First-principles data

r²SCAN gives β-TiCu4 (remark: 28% if the elements aren't told apart) a largest {hkl} Wulff area fraction of 17 %.
r²SCAN gives L12 FeNi3 (Pm-3m) a calculated density of 8.89 g/cm^3, an E_hull (compound itself excluded from the hull) of -29 meV atom⁻¹, an energy of cohesion of 4.77 eV/atom and an electronic DOS g(EF) of 0.60 per eV per atom.
r²SCAN gives AgGa7Si8O28 (P1, No. 1) a largest atomic magnetic moment of 0.72 Bohr magnetons and a μ0M of 0.05 T.
GGA-PBEsol gives CaAcIn (P63/mmc, No. 194) a V/N of 33 Å³ per atom.
r²SCAN predicts that a (100)-oriented surface of Na4ThMo4O16 (I41/a, No. 88) has a surface formation energy of 0.5 J/m2.
r²SCAN gives Fe3Al8 (C2/c, No. 15) an E_f of -0.2 eV/atom.
r²SCAN gives a (-112)-oriented surface of Sr4Hf3TiO12 (P-1, No. 2) a surface formation energy of 1.4 J/m2.
r2SCAN+rVV10 gives a (3-2-12)-oriented surface of Lu3Pt4 (R-3, No. 148) an E_vac − EF of 3.9 eV.
r2SCAN+U predicts that Y7Mn8SiTe8O48 (P1) (remark: the magnetic order is undecided) has a magnetic moment of 0.1 μB/atom.
r²SCAN predicts that the (11-24) surface of KCuTe (P63/mmc) has a ΔE_ads of undissociated CH4 at the r²SCAN level of -0.17 eV.
r²SCAN gives H_i in LaCuIn4 (Cmcm, No. 63) a H binding energy (one added atom) of -0.35 eV, a relaxation volume of one H interstitial of 4.3 Å³ and a ΔM_tot of the cell on adding one H atom of 0.00 Bohr magnetons.
the study of a defect (r2SCAN+rVV10, against HSE06's band edges) gives interstitial Zn in Ag2HgGeTeSe3 (Cm) a ΔEf of the defect at midgap under optimal growth conditions for its formation of 1.04 eV and an interstitial formation energy at mid-gap (elemental reference) of -0.20 eV.
r2SCAN+rVV10 gives AgHg2AlSe4 (I-42m, No. 121) a V/N of 27 Å³ per atom.
r2SCAN+rVV10 predicts that interstitial Cd in Hg3BeSe4 (I-42m) (remark: with one Hg atom pushed out of its site) has a relaxation volume of one Cd interstitial of 26.5 Å³.
As measured, CaZn2 (Imma) has a formation enthalpy of -22.5 kcal/mol (298 K). r²SCAN gives CaZn2 (P63/mmc, No. 194) an E_f of -0.3 eV/atom.
r2SCAN+rVV10 predicts that Cu8Cd3Sn4MoTe8Se8 (Cm) has an E_f of -0.2 eV/atom.
r²SCAN gives the (11-3) surface of Zn2TeS (Cm) a surface formation energy of 0.4 J/m2.
r²SCAN predicts that Sc6GeTe5 (C2/m, No. 12) has an elongation of the Wulff shape of 1.01, a flatness of the equilibrium crystal shape of 1.009, a largest {hkl} Wulff area fraction of 63 %, an area-weighted mean surface energy from the Wulff construction of 0.48 J/m2, a 5 nm particle formation energy of -1.181 eV/atom and a sphericity (Wulff construction) of 0.81.
r2SCAN+rVV10 with independent particles and HSE06's gap gives sulvanite Cu3NbTe4 (P-43m) (gap: HSE06, wavelength: 589, thickness: 500) a polarization anisotropy of the absorption onset of 0.00 eV, an optical absorption coefficient α at 589 nm of 1.37 per μm, a photovoltaic efficiency limit for an absorber thickness of 500 nm of 14.3 % and an ε∞ (IPA) of 9.92.
r²SCAN gives TlCdHfF7 (Cmcm) a magnetic moment of 0.0 μB/atom.
r²SCAN gives a (110)-oriented surface of Zr5Si4 (P41212, No. 92) a H adsorption energy (r2SCAN) of -1.24 eV.
the study of doping limits (r2SCAN, against HSE06's band edges) predicts that InAl7N8 (Cm) has a depth of the n-type pinning level below the bottom of the conduction band of 0.14 eV and a p-type pinning level E_pin − E_VBM of 0.13 eV.
r²SCAN predicts that a (023)-oriented surface of Hf4CuN2 (Cmcm, No. 63) has an E_vac − EF of 3.5 eV.
HSE06 predicts that LaSi2P6 (Cmc21) has a calculated energy gap of 1.4 eV.
r²SCAN gives the (110) surface of CaAl4 (I4/mmm) a surface formation energy of 0.8 J/m2.
r2SCAN+U (on a learned potential's structures, which DFT didn't relax again where its forces were small, with any size correction from that potential's own relaxations) gives Ba3Fe10SnO20 (C2/m, No. 12) an interstitial Cu migration barrier along the lowest-energy path of 0.738 eV.
r²SCAN gives Rb2Zn2O3 (C2/m) a calculated density of 5.05 g/cm^3, an E_hull (compound itself excluded from the hull) of 12 meV atom⁻¹ and an energy of cohesion of 3.33 eV/atom.
r²SCAN predicts that a (110)-oriented surface of L12 VIr3 has a surface formation energy of 3.3 J/m2.
DD-r2SCANH with spin-orbit coupling predicts that Ag2GeSe2S (Cmc21, No. 36) has a calculated energy gap of 1.1 eV.
r2SCAN+rVV10 gives a (10-1)-oriented surface of SmSb3Se6 (P21/m, No. 11) a surface formation energy of 0.3 J/m2.
HSE06 predicts that Mg2Al2Se3S2 (P-3m1, No. 164) has a calculated energy gap of 2.4 eV.
a Pourbaix diagram (r2SCAN, with tabulated energies of ions and oxides) gives BaPt (P63/mmc, No. 194) (pH: 1) a ΔG_pbx (pH 1, 0.8 V) of 2.93 eV/atom, a dissolved plus gaseous atom fraction on an O- and H-free basis (pH = 1, E = 0.8 V) of 50 % and a volume of oxygen-bearing solid decomposition products relative to the original volume at 0.8 V and pH 1 of 0.0.